DFT results

MoSSe (Cm), sheet, thickness 1 layer by HSE06@PBE -> theoretical band gap 2.00 eV [lab value: MoSSe (P3m1): optical gap = 1.78 eV (film, 1 layer, 0 K, photoluminescence of the neutral exciton)]
wurtzite GeC, (10-10) face, 8.4-Å-thick slab passivated with hydrogen by revPBE+D3(BJ) -> theoretical band gap 2.94 eV
Li2TaNbO6 (R3) by HSE06@PBE -> theoretical band gap 5.46 eV
ordered InSb₀.₂₅As₀.₂₅P₀.₅ (P-42m) by hybrid DFT (HSE06) -> theoretical band gap 0.35 eV
InP by DFT (r2SCAN) -> theoretical band gap 1.04 eV [lab value: band gap = 1.34 eV (298 K)]
ordered InSe₀.₇₅S₀.₂₅, sheet by DFT (r2SCAN) -> theoretical band gap 2.00 eV
PdNiGeSi (Pmn2₁) by PW91 -> theoretical band gap 0.00 eV
ordered WS₁.₅Se₀.₅ (Cm) by HSE06@PBE -> theoretical band gap 1.33 eV
Ru3Co4 (C2/m), (100) surface, 8.2 Å film by DFT (LDA) -> theoretical band gap 0.00 eV
Cs₂Pb₂Sn₂O₇ (P-3) by PBE0@PBE -> theoretical band gap 4.72 eV
SbAs (R3m) by HSEsol -> theoretical band gap 0.00 eV [lab value: band gap = 0 eV (metallic, no gap)]
rutile SnO₂ by DFT-PBEsol -> theoretical band gap 0.65 eV [lab value: band gap = 3.6 eV (300 K, optical)]
4H-SnS₂ (P6₃mc), sheet, thickness 1 layer by TPSS -> theoretical band gap 1.67 eV [lab value: bulk SnS2 (4-layer polytype, P63mc): band gap = 2.22 eV (optical absorption)]
ordered SnSe₀.₂₅S₁.₇₅ (R3m) by DFT-PBEsol -> theoretical band gap 0.85 eV
GeBi₂S₂Te₂ (R3m), sheet, thickness 1 layer by HSEsol -> theoretical band gap 1.20 eV
ZrO2 (Pca21), (100) surface, 10.6 Å film by HSE06@PBE -> theoretical band gap 5.64 eV [lab value: bulk ZrO2 (P21/c): band gap = 5.5 eV]
Li2MgZrO4 (I-4m2), (100) surface, 6.3 Å film by DFT-PBEsol -> theoretical band gap 2.92 eV
KVSe2 (C2/c), (001) surface, 5.2 Å film by DFT-PBEsol -> theoretical band gap 0.23 eV
ordered Sn₀.₅Ge₀.₅Te₀.₂₅Se₀.₇₅ (Cm) by hybrid DFT (HSE06) -> theoretical band gap 0.29 eV
ordered Zr₀.₅Hf₀.₅GeSi (C2) by DFT-PBEsol -> theoretical band gap 0.00 eV
wurtzite GaP (P63mc), (11-20) surface, 5.7 Å film by RPBE+D3 -> theoretical band gap 1.18 eV [lab value: GaP (P63mc): band gap = 2.19 eV (nanostructure, film, 10 K, photoluminescence excitation)]
GaN, (10-10) face, 11.2 Å thick film by r2SCAN+rVV10 -> theoretical band gap 1.76 eV [lab value: bulk GaN (P63mc): band gap = 3.39 eV (300 K)]
BaPb (Cmcm), (100) face, 10.6 Å thick film by DFT-PBEsol -> theoretical band gap 0.00 eV
epsilon-Ag3Sn (Pmmn) by PBEsol+SOC -> theoretical band gap 0.00 eV [lab value: band gap = 0 eV (a metal, no gap)]
anatase HfO₂ (I4₁/amd), (100) face, 8.0 Å thick film by DFT (r2SCAN) -> theoretical band gap 4.79 eV [lab value: bulk HfO2 (phase not stated): band gap = 5.5 eV (bulk)]
PdBr2 (R-3m), sheet, 3 layers by LDA (VWN) -> theoretical band gap 0.00 eV
WMoO6 (P21) by revTPSS -> theoretical band gap 1.30 eV
LiBGeO4 (I-4), (100) surface, 11.3 Å film by DFT (r2SCAN) -> theoretical band gap 4.25 eV
Co (Fm-3m), (110) face, 8.6 Å thick film by revPBE -> theoretical band gap 0.00 eV [lab value: bulk Co (A1, Fm-3m): band gap = 0 eV (metallic, no gap)]
W₂MoS₃Se₃ (Cm) by PBE+D3(BJ) -> theoretical band gap 0.84 eV
W₅Mo (Cmmm), (010) face, 4.5 Å thick film by r2SCAN+SOC -> theoretical band gap 0.00 eV
BAs (P6₃/mmc), sheet, 4 ML by DFT-PBE -> theoretical band gap 0.00 eV [lab value: bulk BAs (cubic, F-43m): band gap = 1.81 eV]